DFT-PBE gives zircon-type VYbO4 a volume of 13.4 Å³/atom. As measured, it has a volume of 12.87 Å³/atom (diffraction).
PBEsol-1/2 predicts that Cs3As (P63cm, no. 185) (on the r2SCAN+rVV10 structure) has a calculated least direct gap of 1.35 eV.
G0W0@r2SCAN predicts that Ba2B10O17 (P-1, no. 2) (on the r2SCAN structure) has a calculated least direct gap of 9.08 eV.
DFT-r2SCAN gives Mo5Ge3 (P63/mcm, no. 193) a net moment of 0.09 μB/atom.
DFT-HSE06 gives EuOs4Sb12 (Im-3) a calculated band gap of 0.30 eV.
revPBE predicts that AlB2-type HoB2 has an energy of formation of -0.58 eV/atom.
PBE+D3 predicts that Heusler MnCo2Si has a spin moment of Co of 1.08 μB and a spin moment of Mn of 2.86 μB. In the lab, it shows an ordered moment of 0.75 μB (Heusler, for Co) and an ordered moment of 3.6 μB (L21, for Mn).
revPBE gives t-ZrO2 an energy of formation of -3.20 eV/atom. When ZrO2 (baddeleyite, P21/c) is measured, the formation enthalpy is -1100.6 kJ/mol.
revPBE gives MgLiPO4 (Pnma, no. 62) a lattice constant a of 10.365 Å, a lattice constant b of 6.039 Å and a lattice constant c of 4.784 Å. Experiment gives it a = 10.147, b = 5.909, c = 4.692 Å (diffraction, on the paper's own axes).
revPBE predicts that MoBr3 (Pmmn, no. 59) (remark: it relaxed far from the starting structure) has a calculated least direct gap of 1.62 eV.
HSE06+D3 predicts that cerussite (PbCO3) (Pnma, no. 62) (remark: D3 may have made this false) has a calculated band gap of 4.69 eV. When it is measured, the band gap is 4.4 eV.
vdW-DF2 gives Tl2Hg3Se4 (C2/c) a volume of 34.5 Å³/atom. Experiment gives it a volume of 27.26 Å³/atom (293 K, diffraction).